First-principles data

According to DFT (r2SCAN), a random alloy of HfRh0.733Co0.267 (space group Pm-3m) has a V/N of 16.9 Å^3/atom. According to r²SCAN+rVV10, BaYAgSe<sub>3</sub> (space group Cmcm) has a V/N of 26.7 Å^3/atom. Experiment gives it a volume of 26.36 Å³/atom (diffraction). At the DFT (r2SCAN) level, a chemically disordered alloy of Ta<sub>3</sub>B<sub>0.5</sub>Ga<sub>1.5</sub> (space group P4/mbm) shows a V/N of 15.5 Å^3/atom. At the r²SCAN+U level, V<sub>2</sub>SiO<sub>5</sub> (space group Fddd) shows a V/N of 11.2 Å^3/atom.